When Li2O (Fm-3m) (-1% biaxial strain in the (001) plane) is calculated with PET-OMAD-S (machine-learned potential), the atomic volume is 7.9 Å^3/atom. As measured, unstrained Li2O (Fm-3m) has a volume of 8.26 Å³/atom (diffraction). We ran PET-OMAD-S (machine-learned potential) on c-BAs (biaxially strained by -2.4% in the (111) plane) and found that its atomic volume is 13.1 Å^3/atom. As measured, unstrained BAs (F-43m) has a volume of 13.63 Å³/atom (diffraction).